Computed values

With r2SCAN, we obtain for rubidium calcium chloride (space group R3c, no. 161) a V/N of 30.4 A^3/atom.
With r2SCAN+D3(BJ), we obtain for AlGaTe5 (space group P1) a V/N of 32.3 A^3/atom.
With HSE06, we obtain for AlBSb$_{2}$ (space group I$\bar{4}$2d, no. 122) a V/N of 24.6 A^3/atom.
With PET-OMat-S (machine-learned potential), we obtain for Ni$_{2}$SnU (space group Fm$\bar{3}$m, no. 225) a V/N of 16.9 A^3/atom. Experimentally, Ni2SnU (Fm-3m) has a volume of 17.05 Å³/atom (diffraction).
Calculations on TiRuTaVO8 (space group Imm2) with MACE-MPA-0 (machine-learned potential) yield a V/N of 11.2 A^3/atom.
With r2SCAN, we obtain for B$_{2}$Ga$_{3}$P$_{3}$Sb$_{2}$ (space group R3m, no. 160) a V/N of 19.6 A^3/atom.
With PBEsol, we obtain for Hf3TaSb4 (space group R3) a V/N of 20.9 A^3/atom.
With r2SCAN, we obtain for rhombohedral Ni3Se2 (space group R32) a V/N of 14.9 A^3/atom. Experimentally, Ni3Se2 (R32) has a volume of 15.21 Å³/atom (diffraction).
Calculations on La$_{4}$PtS$_{2}$Se (space group Imma, no. 74) with r2SCAN yield a V/N of 27.1 A^3/atom.
Calculations on Rh3Si (space group I4/mcm) with PBEsol yield a V/N of 13.2 A^3/atom.
With PBEsol, we obtain for B$_{4}$V$_{3}$ (space group Immm, no. 71) a V/N of 8.3 A^3/atom. Experiment gives it a volume of 8.62 Å³/atom (295 K, diffraction).
Calculations on Hf$_{2}$Se$_{8}$TiZr (space group C2/m, no. 12) with HSE06+D3 yield a V/N of 24.8 A^3/atom.
With r2SCAN, we obtain for Ag$_{3}$CuS$_{2}$Se$_{4}$Si$_{2}$ (space group P1, no. 1) a V/N of 22.3 A^3/atom.
Calculations on Cd$_{4}$Mg$_{2}$S$_{5}$Te (space group Cm, no. 8) with PBEsol yield a V/N of 25.6 A^3/atom.
Calculations on Sr4Se3Te (space group I4/mmm) with PET-OMAD-S (machine-learned potential) yield a V/N of 31.4 A^3/atom.
With MACE-MPA-0 (machine-learned potential), we obtain for GeMg$_{2}$O$_{8}$Si$_{2}$ (space group C2/m, no. 12) a V/N of 10.9 A^3/atom.
With HSE06, we obtain for Be$_{2}$P$_{2}$Sr (space group I4/mmm, no. 139) a V/N of 16.7 A^3/atom.
Calculations on C$_{4}$HfNbTaTi (space group P$\bar{1}$, no. 2) with r2SCAN yield a V/N of 11.2 A^3/atom.
With EAM (force field), we obtain for CoPdNi2 (space group P-6m2) a V/N of 12.1 A^3/atom.
With PBEsol, we obtain for AlGaMnNi$_{5}$ (space group Fmm2, no. 42) a V/N of 11.3 A^3/atom.
With MACE-MPA-0 (machine-learned potential), we obtain for Co$_{4}$CuFePd$_{5}$Pt (space group Pm, no. 6) a V/N of 13.6 A^3/atom.
With PBEsol, we obtain for BiS$_{3}$Sc$_{4}$ (space group Pmmm, no. 47) a V/N of 19.4 A^3/atom.
With r2SCAN+D3(BJ), we obtain for Ba$_{2}$MgO$_{3}$ (space group C2/c, no. 15) a V/N of 17.5 A^3/atom.
Calculations on Mn2FeGe3 (space group Cmmm) with PET-OMat-S (machine-learned potential) yield a V/N of 14.9 A^3/atom.